DFT results

crystal & symmetry & case & method & remark & result & experiment \\
\hline
ordered Sn$_{0.5}$Ge$_{0.5}$O$_{2}$ & P$\bar{4}$2$_{1}$m, no. 113 & Ag$_{Sn}$ defect, sublattice concentration 1/4 & r2SCAN & - & unit-cell edge length a 4.578 Å; c-axis lattice parameter 6.120 Å; mean distance between the dopant and its 6 nearest neighbours 2.070 Å; change in cell volume per atom -0.157 % & - \\
HfWO$_{5}$ & Pmma, no. 51 & Mo$_{W}$ defect, sublattice concentration 1/4 & PBE & - & unit-cell edge length a 7.445 Å; b lattice parameter 3.852 Å; c-axis lattice parameter 6.292 Å; mean distance between the dopant and its 6 nearest neighbours 1.914 Å; change in cell volume per atom -0.254 % & - \\
Al$_{4}$GeO$_{8}$ & C2/m, no. 12 & - & PBEsol & - & unit-cell edge length a 11.73 Å; b lattice parameter 2.924 Å; c-axis lattice parameter 9.162 Å; theoretical density 3.953 g/cm^3; mean nearest-neighbour distance 1.801 Å; lattice parameter β (conventional cell) 124.4 deg & Al4GeO8 (phase not stated): density 3.63 g/cm³ \\
ordered SrS$_{0.25}$Se$_{0.75}$ & R$\bar{3}$m, no. 166 & - & PBEsol & - & unit-cell edge length a 4.346 Å; c-axis lattice parameter 42.60 Å; theoretical density 4.429 g/cm^3; mean nearest-neighbour distance 3.065 Å; min. internuclear distance 3.023 Å & - \\
InGa4YN6 & P3m1 & - & PBEsol & - & unit-cell edge length a 3.325 Å; c-axis lattice parameter 16.35 Å & - \\
SnGe2Si2 & Cm & P substituting for Si (site 3 of 4), 1 in 12 & PBE & - & unit-cell edge length a 7.186 Å; b lattice parameter 4.139 Å; c-axis lattice parameter 16.88 Å; mean distance between the dopant and its 4 nearest neighbours 2.559 Å; change in cell volume per atom 0.260 % & - \\
K$_{2}$NaAlF$_{6}$ & Fm$\bar{3}$m, no. 225 & Li$_{Na}$ defect, sublattice concentration 1/4 & r2SCAN & - & unit-cell edge length a 8.012 Å; mean distance between the dopant and its 6 nearest neighbours 2.157 Å; change in cell volume per atom -2.137 % & - \\
Ru$_{3}$RhAl$_{4}$ & Im$\bar{3}$m, no. 229 & Cu$_{Rh}$ defect, sublattice concentration 1/4 & r2SCAN & - & unit-cell edge length a 5.956 Å; mean distance between the dopant and its 8 nearest neighbours 2.614 Å; change in cell volume per atom -0.167 % & - \\
LiCu$_{3}$ & I4/mmm, no. 139 & - & PBE & - & unit-cell edge length a 3.638 Å; c-axis lattice parameter 7.323 Å & - \\
BaPbSSe & R3m, no. 160 & Ca$_{Ba}$ defect, sublattice concentration 1/7 & PBE & - & unit-cell edge length a 4.484 Å; c-axis lattice parameter 21.69 Å; mean distance between the dopant and its 6 nearest neighbours 2.998 Å; change in cell volume per atom -1.603 % & - \\
AgAu7 & Fm-3m & - & r2SCAN & - & unit-cell edge length a 8.241 Å & - \\
PtAu & P$\bar{6}$m2, no. 187 & Cu$_{Au}$ defect, sublattice concentration 1/18 & PBEsol & - & unit-cell edge length a 2.772 Å; c-axis lattice parameter 4.768 Å; mean distance between the dopant and its 12 nearest neighbours 2.783 Å; change in cell volume per atom -0.869 % & - \\
ordered In$_{0.4}$Ga$_{0.4}$Al$_{0.2}$Sb & Cm, no. 8 & Sn$_{In}$ defect (site 2 of 2), sublattice concentration 1/6 & PBE & - & unit-cell edge length a 15.05 Å; b lattice parameter 4.522 Å; c-axis lattice parameter 11.08 Å; mean distance between the dopant and its 4 nearest neighbours 2.901 Å; change in cell volume per atom 0.912 % & - \\
hexagonal La$_{2}$O$_{3}$ & - & P$_{O}$ defect (4-fold site), P doping level: 11.1% & PBE & - & unit-cell edge length a 4.165 Å; c-axis lattice parameter 6.255 Å; mean distance between the dopant and its 4 nearest neighbours 2.870 Å; change in cell volume per atom 12.92 % & - \\
W$_{2}$MoCrN$_{4}$ & P$\bar{3}$m1, no. 164 & O$_{N}$ defect (next to 3 Cr and 3 W), O doping level: 25% & PBEsol & doubtful & unit-cell edge length a 2.815 Å; c-axis lattice parameter 11.41 Å; mean distance between the dopant and its 6 nearest neighbours 2.265 Å; change in cell volume per atom 2.844 % & - \\
C15 CaPt$_{2}$ & Fd$\bar{3}$m, no. 227 & Hf$_{Ca}$ defect, sublattice concentration 1/8 & PBE & - & unit-cell edge length a 7.681 Å; mean distance between the dopant and its 16 nearest neighbours 3.177 Å; change in cell volume per atom -1.101 % & - \\
CsRbMnF6 & F-43m & Sb substituting for Mn, 1 in 4 & PBEsol & - & unit-cell edge length a 8.791 Å; mean distance between the dopant and its 6 nearest neighbours 1.911 Å; change in cell volume per atom 3.518 % & - \\
KF & Fm-3m & - & PBEsol & - & unit-cell edge length a 5.300 Å; theoretical density 2.592 g/cm^3; mean nearest-neighbour distance 2.650 Å; min. internuclear distance 2.650 Å & a = 5.35 Å (single crystal), density 2.48 g/cm³ (carobbiite) \\
Sc2O3 & R-3c & N substituting for O, 1 in 24 & PBE & - & unit-cell edge length a 5.375 Å; c-axis lattice parameter 14.35 Å; mean distance between the dopant and its 4 nearest neighbours 2.187 Å; change in cell volume per atom 0.575 % & - \\
ordered Zr$_{0.5}$Ti$_{0.5}$N & Cmmm, no. 65 & Sn$_{Ti}$ defect (site 2 of 2), Sn doping level: 12.5% & r2SCAN & - & unit-cell edge length a 8.908 Å; b lattice parameter 12.60 Å; c-axis lattice parameter 3.157 Å; mean distance between the dopant and its 6 nearest neighbours 2.198 Å; change in cell volume per atom 1.928 % & - \\
In2AsSb & Pmn21 & - & PBE & - & unit-cell edge length a 4.536 Å; b lattice parameter 9.096 Å; c-axis lattice parameter 6.388 Å; theoretical density 5.371 g/cm^3; mean nearest-neighbour distance 2.725 Å; min. internuclear distance 2.681 Å & - \\
CsCl-type MnHg & Pm$\bar{3}$m, no. 221 & - & PBE & - & unit-cell edge length a 3.309 Å & a = 3.314 Å (CsCl type, powder, 291 K, X-ray diffraction) \\
ordered ZnSe$_{0.5}$Te$_{0.5}$ & P2, no. 3 & I$_{Te}$ defect (site 1 of 2), sublattice concentration 1/6 & PBEsol & - & unit-cell edge length a 7.105 Å; b lattice parameter 4.051 Å; c-axis lattice parameter 9.465 Å; mean distance between the dopant and its 4 nearest neighbours 2.948 Å; change in cell volume per atom 0.369 % & - \\
TiPdCdZn & Pmm2, no. 25 & Al$_{Zn}$ defect, Al doping level: 12.5% & PBEsol & - & unit-cell edge length a 3.001 Å; b lattice parameter 4.575 Å; c-axis lattice parameter 4.673 Å; mean distance between the dopant and its 12 nearest neighbours 2.836 Å; change in cell volume per atom 0.347 % & - \\
2H-SnS$_{2}$ & - & Sb$_{Sn}$ defect, sublattice concentration 1/9 & PBE+D3(BJ) & - & unit-cell edge length a 3.672 Å; c-axis lattice parameter 5.788 Å; mean distance between the dopant and its 6 nearest neighbours 2.632 Å; change in cell volume per atom 0.089 % & - \\
ordered InP$_{0.5}$As$_{0.5}$ & R$\bar{3}$m, no. 166 & - & r2SCAN & - & unit-cell edge length a 3.934 Å; c-axis lattice parameter 19.58 Å & - \\
FeB-type TiSi & - & - & PBE & - & unit-cell edge length a 6.531 Å; b lattice parameter 3.650 Å; c-axis lattice parameter 5.008 Å; theoretical density 4.226 g/cm^3; mean nearest-neighbour distance 2.488 Å; min. internuclear distance 2.407 Å & a = 6.55, b = 3.64, c = 4.99 Å (published cell of synthetic TiSi, on the paper's own axes), density 4.34 g/cm³ (orthorhombic, printed as specific gravity) \\
SnSi$_{5}$Ge$_{5}$C & Pm, no. 6 & - & PBEsol & - & unit-cell edge length a 6.649 Å; b lattice parameter 3.826 Å; c-axis lattice parameter 9.525 Å & - \\
Pt$_{2}$Pd$_{4}$Si$_{3}$ & Amm2, no. 38 & Zn$_{Pd}$ defect (site 1 of 3), sublattice concentration 1/16 & PBEsol & - & unit-cell edge length a 3.518 Å; b lattice parameter 11.23 Å; c-axis lattice parameter 6.432 Å; mean distance between the dopant and its 4 nearest neighbours 2.544 Å; change in cell volume per atom 0.181 % & - \\
rock-salt YAs & Fm-3m & - & PBE & - & unit-cell edge length a 5.826 Å; theoretical density 5.502 g/cm^3; mean nearest-neighbour distance 2.913 Å; min. internuclear distance 2.913 Å & a = 5.786 Å (diffraction), density 5.59 g/cm³ (298 K) \\
ordered Sb$_{2}$S$_{1.5}$Te$_{1.5}$ & Cm, no. 8 & - & PBE+D3(BJ) & - & unit-cell edge length a 19.43 Å; b lattice parameter 4.081 Å; c-axis lattice parameter 7.043 Å; theoretical density 5.793 g/cm^3; mean nearest-neighbour distance 2.778 Å; lattice parameter β (conventional cell) 97.30 deg & - \\
Hf$_{2}$Ti$_{2}$CN & Pm, no. 6 & vanadium dopant on a Hf site (next to 2 C and 1 N), V doping level: 12.5% & PBE & - & unit-cell edge length a 5.154 Å; b lattice parameter 3.179 Å; c-axis lattice parameter 5.154 Å; mean distance between the dopant and its 3 nearest neighbours 2.112 Å; change in cell volume per atom -2.250 % & - \\